Simulation summary

* Sr3Co2O5Cl2 [I4/mmm], -1% biaxial strain in the (001) plane: MACE-MPA-0 (machine-learned potential) average volume per atom 16.5 A^3/atom; vs lab value: unstrained Sr3Co2O5Cl2 (I4/mmm): volume 15.33 Å³/atom (diffraction)
* In4B4As3Sb5 [Pmm2], -0.75% uniaxial strain along [100]: PBEsol average volume per atom 23.3 A^3/atom
* Al4P3As [Cm]: GFN1-xTB (tight binding) average volume per atom 21.4 A^3/atom
* Al6PNAs4 [Pmm2]: PET-OMat-S (machine-learned potential) average volume per atom 20.4 A^3/atom
* Cd2SO [P4/mmm], -1% biaxial strain in the (110) plane: PET-OMat-S (machine-learned potential) average volume per atom 17.3 A^3/atom
* CdHgTe2 [P3m1]: LDA average volume per atom 32.6 A^3/atom
* Ba3S2Se [P-6m2]: PET-MAD-S 1.6 (machine-learned potential) average volume per atom 34.1 A^3/atom
* Ni2TiO4 [Fd-3m]: PBEsol average volume per atom 10.1 A^3/atom
* LiGaTe2 [R3m]: SevenNet-0 (machine-learned potential) average volume per atom 30.3 A^3/atom
* W4Mo [I4/mmm]: PBE average volume per atom 16.1 A^3/atom
* ZnTe [P63mc], started as P63mc (form 2): SevenNet-l3i5 (machine-learned potential) average volume per atom 29.6 A^3/atom; vs lab value: ZnTe (F-43m): volume 28.08 Å³/atom (diffraction)
* PdCu3InBi [P-6m2], at 4 GPa: PBE average volume per atom 16.9 A^3/atom
* matlockite-type SrFCl: SCAN average volume per atom 19.7 A^3/atom; vs lab value: volume 19.74 Å³/atom (diffraction)
* CaTiCo10 [P6/mmm]: rev-vdW-DF2 (remark: doubtful) average volume per atom 12.7 A^3/atom
* Cd3ZnS4 [P-43m]: PBEsol average volume per atom 23.3 A^3/atom
* TaWCo6 [P4/mmm], -2.4% biaxial strain in the (001) plane: SevenNet-0 (machine-learned potential) average volume per atom 11.7 A^3/atom
* Sc2GaN3 [P-3m1]: r2SCAN average volume per atom 10.7 A^3/atom
* Li2TaNbO6 [R-3]: SevenNet-l3i5 (machine-learned potential) average volume per atom 11.0 A^3/atom
* HgZnSSe [R3m], +2% biaxial strain in the (0001) plane: PET-OMAD-S (machine-learned potential) average volume per atom 24.3 A^3/atom
* BaFe2HfO6 [R3]: PET-OMat-S+D3(BJ) (machine-learned potential) average volume per atom 12.6 A^3/atom
* B2 YZn [Pm-3m]: PBEsol average volume per atom 21.8 A^3/atom; vs lab value: volume 22.56 Å³/atom (diffraction)
* ZnCdHgSe3 [P3m1]: PET-OMat-S (machine-learned potential) average volume per atom 28.0 A^3/atom
* GeSi2O6 [C2], +1% biaxial strain in the (010) plane: PBE average volume per atom 13.9 A^3/atom
* Si4GeSn3 [R3m]: PBEsol average volume per atom 25.3 A^3/atom